First-principles data

crystal  space group  case  experiment  theory  remark  result
ordered Zr₀.₂₅Ti₁.₇₅N  Amm2, #38  -  -  r²SCAN  -  density of states within about 0.4 eV of the Fermi level 0.474 states/eV per atom
ordered Sn₀.₂₅Si₀.₇₅  R3m, #160  (112̄0) surface plane, 10.2 Å slab, dangling bonds saturated with H  -  rVV10  -  electron affinity 3.72 eV
ordered GaSe₀.₂₅S₀.₇₅  P3m1, #156  neutral vacancy on the selenium sublattice (VSe), (0001) biaxial strain ε = -2.4%, 32-atom cell, relative to the pure elements  -  DFT-LDA  doubtful: it includes the strain energy of another functional's geometry  defect formation energy 2.26 eV
PdTa2N3Br3  Cm  -  -  PBE0@PBE  -  theoretical band gap 2.07 eV
Sb2Se3  Pnma  sheet, 1 layer  bulk Sb2Se3 (orthorhombic, (Sb2Se3)n ribbons along c, Pnma): band gap 1.29 eV (single crystal, 300 K, optical absorption)  HSE06+D3(BJ)  -  theoretical band gap 1.37 eV
chalcopyrite AgGaTe₂  -  (110) surface plane, slab thickness = 11.1 Å  -  HSE  -  ionization potential 5.69 eV
InAl₂GaO₆  R3, #146  -  -  GGA-PBE  -  theoretical band gap 2.88 eV
zinc-blende InN  -  (110) surface plane, slab thickness = 5.3 Å  -  GGA-PBEsol  -  mean distance to the nearest neighbour 2.082 Å; distance between the film's outermost nuclei 3.629 Å; shortest distance between two atoms 2.053 Å
Mg₄Ti₂SiGeO₁₂  R3, #146  -  -  HSE  -  theoretical band gap 4.93 eV
HfTiW2O8  P1  -  -  GGA-PBEsol  -  volume 10.4 Å³ per atom
ZrMo₃Se₃Te₅  Pm, #6  freestanding sheet, 1L nanosheet  -  PBE+D3(BJ)  doubtful  work function 5.19 eV
MnFeNi₂  P4/mmm, #123  -  -  GGA-PBE  -  lowest optical phonon at the zone centre (negative if imaginary) 145.7 cm⁻¹